DFT results

When GdSiO (space group #166) is calculated with DFT (r2SCAN), the total magnetic moment per atom is 0.00 Bohr magnetons per atom. When Ca2Pd5Au2In (space group P4/mbm) is calculated with DFT (r2SCAN), the average Bader volume of Ca is 13.0 Å3, the average Bader volume of Pd is 20.6 Å3, the average Bader volume of Au is 20.8 Å3 and the average Bader volume of In is 19.1 Å3. We ran DFT (r2SCAN) on Ni5Ta (space group #216) and found that its modulus of elasticity in shear is 117 GPa, its E is 304 GPa, its ν is 0.29, its mass per unit volume is 11.4 g cm⁻³, its bulk modulus of elasticity is 244 GPa and its universal elastic anisotropy index is 0.03. We ran DFT (r2SCAN) on ZnYLa2O (space group #123) and found that its interband imaginary permittivity ε″ at 0.5 eV is 24, its interband imaginary permittivity ε″ at 0.75 eV is 28, its interband imaginary permittivity ε″ at 1 eV is 26, its interband imaginary permittivity ε″ at 1.25 eV is 24, its interband imaginary permittivity ε″ at 1.5 eV is 23 and its interband imaginary permittivity ε″ at 2 eV is 21. When Mg2Be3(PO4)3(OH)·6H2O (space group #173) is calculated with DFT (r2SCAN), the conduction-band effective mass parallel to the ab plane is 0.52 m0 and the electron mass parallel to the c-axis is 0.51 m0. We ran DFT (r2SCAN) on In2S3 (space group #12) and found that its pressure coefficient of the band gap dE_g/dP is 88.1 meV/GPa, its computed band gap volume deformation potential is -5.30 eV, its computed rate of change of the minimum vertical gap with the natural logarithm of volume is -5.25 eV and its bulk modulus of elasticity is 60.2 GPa. As measured, In2S3 (I41/amd) has a bulk modulus of 57 GPa (powder, 300 K, synchrotron X-ray diffraction in a diamond anvil cell). As measured, In2S3 (spinel, Fd-3m) has a pressure slope of the gap of 76 meV/GPa (298 K, indirect gap, optical absorption). We ran DFT (r2SCAN) on Al12RuMn (space group #38) and found that its 3d-projected electron count per Mn site in the occupied bands is 6.2, its centre of gravity of the occupied Mn 3d states with respect to the Fermi energy is -1.78 eV, its 4d-projected electron count per Ru site in the occupied bands is 7.7, its centre of gravity of the occupied Ru 4d states with respect to the Fermi energy is -3.23 eV, its 3p-projected electron count per Al site in the occupied bands is 2.1 and its centre of gravity of the occupied Al 3p states with respect to the Fermi energy is -4.36 eV. When AlCr4GeC2 (space group #187) is calculated with DFT (r2SCAN), the relative change in magnetic moment per unit volumetric strain, (dM/M)/(dV/V) is 2.07 and the bulk modulus of elasticity is 161 GPa. We ran DFT (r2SCAN) on PmScS3 (space group Pnma) and found that its conduction-band effective mass is 2.00 m0. When Au2AgF12 (space group #2) is calculated with r2SCAN+rVV10, the average Bader volume of Ag is 14.5 Å3, the average Bader volume of Au is 11.3 Å3 and the average Bader volume of F is 13.8 Å3. We ran DFT (r2SCAN) on Be2MnPuH8 (space group #162) and found that its volume is 7.3 A^3/atom. We ran r2SCAN+rVV10 shifted to the HSE06 gap on C2HO2Br3 (space group #15) and found that its energy at which direct absorption first reaches 1 per micrometre is 4.86 eV, its computed E_onset − E_g is 0.07 eV, its energy at which direct absorption first reaches 10 per micrometre is 5.11 eV, its absorption coefficient at 589 nm from direct transitions is 0.00 per μm and its ideal solar cell efficiency η (thickness L = 0.5 μm, direct absorption) is 0.0 %.